How well do first-principles methods describe TeI (C2/m)?

Density. Experiment gives 5.56 g/cm³ (β, single crystal, X-ray density, X-ray diffraction) and 5.57 g/cm³ (β, single crystal, observed density, direct density measurement). Calculations give 5.25 g/cm³ with r2SCAN+rVV10 and 5.12 g/cm³ with r2SCAN+D4.

Band gap. Measurements give 0.78 eV (β, single crystal, thermal gap from conductivity, electrical conductivity vs temperature). Calculations give 0.55 eV with r2SCAN+rVV10, 0.87 eV with HSE06 and 0.64 eV with r2SCAN+D4.

Volume. Experiment gives 37.97 Å³/atom (diffraction). Calculations give 40.21 Å³/atom with r2SCAN+rVV10 and 41.24 Å³/atom with r2SCAN+D4.